Simulation summary

KLaS2 (R-3m, no. 166)
functional: CHGNet 0.3.0 (machine-learned potential)
modulus of rigidity (Hill average): 12.87 GPa
Hill-averaged Young's modulus: 34.40 GPa
elastic modulus C11: 56.25 GPa
elastic modulus C12: 27.41 GPa
elastic modulus C13: 26.23 GPa
elastic modulus C33: 45.38 GPa

C6H8Cl2N2Pd (P2/c, no. 13)
functional: HSE06 hybrid DFT
remark: doubtful: it includes the strain energy of another functional's geometry
E_form: -0.26 eV/atom

ZrTiO4 (P2/c), -1% biaxial strain in the (010) plane
functional: r2SCAN meta-GGA
directional harmonic mean hole mass ⟨1/mh*⟩⁻¹: 1.797 m_e
ΔE vs. the undeformed cell: 3.180 meV atom⁻¹
average in-plane stress (σxx + σyy)/2 (tensile > 0): -4.653 GPa

C4H6I2N2Zn (Cmcm, no. 63), at 0.5 GPa
functional: r²SCAN+D3(BJ)
cell length a: 8.464 angstrom
b: 10.87 angstrom
cell length c: 10.47 angstrom
density: 2.766 g cm⁻³
average nearest-neighbor distance: 1.358 angstrom
shortest H–neighbor distance in the first coordination shell: 1.087 angstrom
experiment: C4H6I2N2Zn (Cmcm): a = 8.705, b = 11.391, c = 10.512 Å (220 K, diffraction, on the paper's own axes)

Y2Mo2O7 pyrochlore, +2% biaxial strain in the (001) plane
functional: PBEsol+DMFT
largest lasting magnetic moment of any d shell in the paramagnetic regime: 1.699 μ_B
maximum equal-time d-shell moment: 2.158 μ_B
quasiparticle mass enhancement 1/Z: 4.402

InGaCl6 (C2, no. 5)
functional: HSE06+D3
cell length a: 6.267 angstrom
b: 10.85 angstrom
cell length c: 6.404 angstrom
density: 3.196 g cm⁻³
average nearest-neighbor distance: 2.393 angstrom
∠(a, c) of the conventional cell: 108.6 degrees

Y3GaO6 (Cmc21, no. 36)
functional: HSEsol
theoretical E_gap: 5.35 eV
experiment: band gap 5.49 eV (powder, UV-visible absorption)

ScTaS4 (P2/m, no. 10)
functional: r²SCAN+D3(BJ)
modulus of rigidity (Hill average): 28.75 GPa
Hill-averaged Young's modulus: 69.42 GPa
νH: 0.207

Ni3O8 (R-3)
functional: HSE06 hybrid DFT
largest on-site spin moment: 1.472 μ_B

GeF2 (P4/nmm, no. 129)
functional: HSE06 hybrid DFT
density: 4.851 g cm⁻³
average nearest-neighbor distance: 2.351 angstrom
cell length a: 3.527 angstrom
cell length c: 6.086 angstrom
mean Ge-site bond distance (CN = 9): 2.442 angstrom
experiment: GeF2 (orthorhombic, P212121): density 3.64 g/cm³ (298 K)

Ta3CuAu2Zn6 (Cmmm, no. 65)
functional: r2SCAN meta-GGA
bulk modulus: 152 GPa

4H-GeC (P63mc, no. 186)
functional: LMBJ
conduction-band effective mass: 0.40 m_e

CuFeBr2I2 (P1, no. 1), -1% biaxial strain in the (010) plane
functional: SCAN0
theoretical E_gap: 2.91 eV

CrMnAs2 (Pmn21, no. 31), +1% biaxial strain in the (100) plane, other dimensions held
functional: DFT (PBEsol)
average nearest-neighbor distance: 2.373 angstrom
shortest Cr–neighbor distance in the first coordination shell: 2.372 angstrom
d_max from Cr to its first coordination shell: 2.901 angstrom

HfZrTi2O8 (Cm, no. 8), -1.6% biaxial strain in the (001) plane
functional: GLLB-SC
theoretical E_gap: 5.01 eV

Sn4Hg2S3Te3 (Pm, no. 6)
functional: r²SCAN+rVV10
directional harmonic mean hole mass ⟨1/mh*⟩⁻¹: 0.370 m_e

CuP2MoSe6 (C2/c, no. 15)
functional: r²SCAN+rVV10
E_form: -0.22 eV/atom

SbGaNAs (Pmm2)
functional: DFT (PBEsol)
remark: doubtful
DOS near EF (about ±0.4 eV): 0.315 states/eV per atom

TaMoAuAl5 (Pmm2, no. 25)
functional: HSE06 hybrid DFT
Debye temperature ΘD from the average sound velocity: 453.1 K

Xe (Fm-3m, no. 225), started as fcc
functional: PET-OMat-S+D3(BJ) (machine-learned potential)
atomic volume: 62.7 A^3/atom

BeNa2F4 (I-42m, no. 121)
functional: HSE06 hybrid DFT
theoretical E_gap: 9.11 eV

Hf2Rh2GaAl (P-6m2, no. 187), on the lattice of Ti2Rh2GaAl
functional: r2SCAN meta-GGA
average nearest-neighbor distance: 2.556 angstrom
mean Hf-site bond distance (CN = 14): 2.819 angstrom

beta-Zn2V2O7 (C2/m, no. 12), +3.6% shear strain between [010] and [100]
functional: HSE06 hybrid DFT
theoretical direct band gap: 4.083 eV
directional harmonic mean hole mass ⟨1/mh*⟩⁻¹: 1.893 m_e
ΔE vs. the undeformed cell: -6.563 meV atom⁻¹
τ: -1.220 GPa

Fe2Pt (C2/m)
functional: BEEF-vdW
largest on-site spin moment: 2.901 μ_B

Rb2CdGeSe4 (I-4)
functional: PET-MAD-S 1.6 (machine-learned potential)
elastic modulus C44: 9.40 GPa
νH: 0.364
longitudinal sound velocity vl (polycrystalline): 2.783 km s⁻¹
speed of sound (shear waves, polycrystal): 1.286 km s⁻¹
Debye temperature ΘD from the average sound velocity: 135.5 K

PbZrO3 (R-3c, no. 167)
functional: HSE06+BSE
median optical transition energy E_med: 5.952 eV

Pd3Ga7 (Im-3m)
functional: DFT (PBEsol)
remark: doubtful
DOS near EF (about ±0.4 eV): 0.274 states/eV per atom

CH4N2O (Pnma, no. 62)
functional: r²SCAN+D3(BJ)
remark: doubtful: two programs disagree under rVV10
atomic volume: 7.9 A^3/atom

C2H3N (P21/c, no. 14), at 1.5 GPa
functional: DFT-LDA
remark: doubtful
directional harmonic mean hole mass ⟨1/mh*⟩⁻¹: 2.125 m_e

PtMo2Se2Te4 (P-6m2, no. 187), +2% biaxial strain in the (0001) plane
functional: DFT-LDA
DOS near EF (about ±0.2 eV): 0.380 states/eV per atom

Fe2P2O7 (C2/m, no. 12), -0.5% uniaxial strain along [010]
functional: HSE06 hybrid DFT
cell length a: 6.518 angstrom
b: 7.942 angstrom
cell length c: 4.742 angstrom
density: 3.934 g cm⁻³
average nearest-neighbor distance: 1.613 angstrom
shortest O–neighbor distance in the first coordination shell: 1.515 angstrom

Au2Co2TeO6 (C2/m, no. 12), +4.5% biaxial strain in the (010) plane, other dimensions held
functional: HSE06 hybrid DFT
magnetic moment: 0.55 μB/atom